Simulation summary

With LAK, we obtain for a neutral Mg vacancy (VMg) in NiAs-type MgSe (calculated in a cell of 36 atoms) (remark: doubtful: the moment doesn't fit the electron count, so bands are partly filled on this k-mesh) a calculated widest gap near the Fermi level of 3.061 eV and a calculated gap between filled and empty levels of 0.000 eV. Experiment gives undoped MgSe (zinc blende, F-43m) a band gap of 4.05 eV (300 K). Calculations on a N dopant on a P site (NP) in MnLiPO$_{5}$ in P$\bar{1}$, No. 2 (1/4 substitution) with HSE12 yield a calculated widest gap near the Fermi level of 3.127 eV, a calculated gap between filled and empty levels of 3.127 eV, a net spin moment of the cell of 0.000 μB and a largest spin moment on one atom of 2.603 μB. Calculations on Ga substituting for Ru in Ba2LaRuO6 in R-3 (1 in 4) with MS0 (remark: not the ground state; doubtful) yield a calculated widest gap near the Fermi level of 0.658 eV. Calculations on Se substituting for In in delafossite AgInO2 in R-3m (1 in 7) with HSE06 yield a calculated widest gap near the Fermi level of 1.802 eV and a calculated gap between filled and empty levels of 0.000 eV. In experiments on AgInO2 (R-3m), the optical gap is 2.1 eV (from a Tauc plot, at an unstated temperature, by diffuse reflectance, on a powder). With DD-RSH-CAM, we obtain for a neutral O vacancy (VO) (4-fold site) in ScRbS$_{2}$O$_{8}$ in P$\bar{3}$, No. 147 (calculated in a cell of 36 atoms) (remark: doubtful: the cells may differ in a second way, such as a distortion that only some of them made, so their differences needn't come from the stated change) a calculated widest gap near the Fermi level of 8.861 eV and a calculated gap between filled and empty levels of 8.861 eV. Calculations on chalcopyrite CdSiAs$_{2}$ in I$\bar{4}$2d, No. 122 with r2SCANh yield a calculated widest gap near the Fermi level of 1.612 eV and a calculated gap between filled and empty levels of 1.612 eV. When it is measured, the band gap is 1.6 eV. With DSH, we obtain for an Ag dopant on a Bi site (AgBi) in Bi$_{2}$Si$_{3}$O$_{9}$ in P6$_{3}$/m, No. 176 (1/4 substitution) a calculated widest gap near the Fermi level of 3.473 eV, a calculated gap between filled and empty levels of 2.933 eV, a net spin moment of the cell of 2 μB and a largest spin moment on one atom of 0.605 μB. Calculations on stannite-type SnCdCu$_{2}$Se$_{4}$ with M08-HX (remark: doubtful) yield a calculated widest gap near the Fermi level of 3.258 eV. When SnCdCu2Se4 (I-42m) is measured, the band gap is 0.9 eV. With CAM-B3LYP, we obtain for a neutral Sb-on-P antisite in Al5PSb4 in I-4 (40-atom cell) a calculated widest gap near the Fermi level of 4.391 eV and a calculated gap between filled and empty levels of 4.391 eV. With M06, we obtain for neutral Se on the Te site (SeTe) (site 3 of 5) in ordered Sb$_{2}$Se$_{0.5}$Te$_{2.5}$ in Cm, No. 8 (calculated in a cell of 30 atoms) a calculated widest gap near the Fermi level of 1.195 eV and a calculated gap between filled and empty levels of 1.195 eV. With r2SCAN, we obtain for a C dopant on a N site (CN) in PNO in P3$_{2}$, No. 145 (16.7% C doping) a calculated widest gap near the Fermi level of 3.381 eV and a calculated gap between filled and empty levels of 1.071 eV. Calculations on In$_{7}$NP$_{6}$ in Imm2, No. 44 with HSE06 yield a calculated widest gap near the Fermi level of 0.467 eV and a calculated gap between filled and empty levels of 0.467 eV.